Calculated properties

Crystal & Symmetry & Case & Functional & Magnetic moment [μB/atom] & experimental value \\
\hline
BaCuFeO$_{5}$Y & P4mm, tetragonal & under uniaxial strain of -1.5% in the [001] direction & revPBE & 0.47 & - \\
HfO$_{8}$Ti$_{2}$W & Imm2, orthorhombic & - & r2SCAN+rVV10 & 0.17 & - \\
Ni & Fm-3m & - & PBE & 0.64 & saturation moment per atom = 0.6 μB (fcc) \\
AsCr$_{2}$ & P4/nmm, tetragonal & under biaxial strain of +1% in the (001) plane & LDA & 0.00 & - \\
Fe$_{2}$O$_{6}$PbZr & R3, rhombohedral & - & HSE03 & 0.00 & - \\
CrFeZnIn & P4mm & on the lattice of CrFeZnAl & PBE+rVV10L & 1.12 & - \\
BaSrRu2O6 & Fm-3m & -1% biaxial strain in the (111) plane & PBEsol & 0.30 & - \\
α-Fe$_{2}$O$_{3}$ & R-3c, rhombohedral & spin-polarized, FM & vdW-DF-cx & 0.40 & Fe2O3 (α (hematite), R-3c): saturation moment per atom = 0.002 μB (in a saturating field, along perpendicular to [111], weak ferromagnetic moment of canted antiferromagnet) \\
Al$_{2}$FeMn & P4/mmm, tetragonal & under uniaxial strain of -1% in the [100] direction & PBE & 0.62 & unstrained Al2FeMn (alloy, Pm-3m): saturation moment per atom = 0.44 μB (2 K, SQUID) \\
MnO & R-3m, rhombohedral & +2% strain along [11-20], no Poisson relaxation & SCAN & 0.00 & - \\
L21 Co$_{2}$MoSi & - & - & r2SCAN & 0.99 & - \\
3C-BaO$_{3}$Ru & - & - & RPBE & 0.42 & saturation moment per atom = 0.16 μB (3C cubic perovskite) \\